Compound; Space group; System; observed; Theory; Remark; Result
TaZrInAl; P4mm, no. 99; -; -; PET-OMAD-S (machine-learned potential); -; average volume per atom 18.7 Å³ per atom
Ce2IrPtSi2; Imm2, no. 44; 1 + 1 superlattice; -; PET-OMat-S (machine-learned potential); -; average volume per atom 20.8 Å³ per atom
AgCuAuI2Br2; P-4, no. 81; 2 + 2 superlattice; -; vdW-DF3-opt2; -; N(E) within ~0.4 eV of E_F 0.813 states/eV per atom
La2Pt2CuAuZn4; P2_1/m, no. 11; 2 + 2 superlattice; -; DFT-PBEsol; -; formation enthalpy -0.59 eV/atom
CsKCAs2; Cm; 3 + 3 superlattice; -; DFT-PBEsol; doubtful; hole conductivity effective mass (directional harmonic mean) 1.055 mₑ
epsilon-TaN; P-62m, no. 189; -; volume = 11.34 Å³/atom (diffraction); DFT-PBEsol; -; average volume per atom 11.2 Å³ per atom
Sr2Sb2O4BrCl; Pm, no. 6; 1 + 1 superlattice; -; DFT-PBEsol; -; formation enthalpy -2.13 eV/atom
HfTiWAl2Ga; Cm, no. 8; 1 + 1 superlattice; -; DFT-PBEsol; -; formation enthalpy -0.30 eV/atom
FeCoC; P2_12_12, no. 18; 2 + 2 superlattice; -; HSEsol; doubtful: the cell isn't fully relaxed; computed electronic band gap 0.00 eV
MnFeNi4GaSi; P4/mmm, no. 123; 3 + 3 superlattice; -; MACE-MPA-0 (machine-learned potential); -; average volume per atom 11.7 Å³ per atom
MnAl2Ga; P6_3/mmc, no. 194; -; -; EV93; -; "N(E) within ~0.4 eV of E_F 0.638 states/eV per atom; DOS spin polarization near E_F -71.05 %; highest spin magnetic moment among all atomic sites 1.617 μ_B"
VCrB2; C2/m, no. 12; 2 + 2 superlattice; -; DFT-r2SCAN; -; "ρ_calc 6.018 g/cm^3; average nearest-neighbour interatomic distance 1.976 Å; a 7.900 Å; lattice constant b 2.970 Å; cell length c 5.858 Å; ∠(a, c) of the conventional cell 90.11 deg"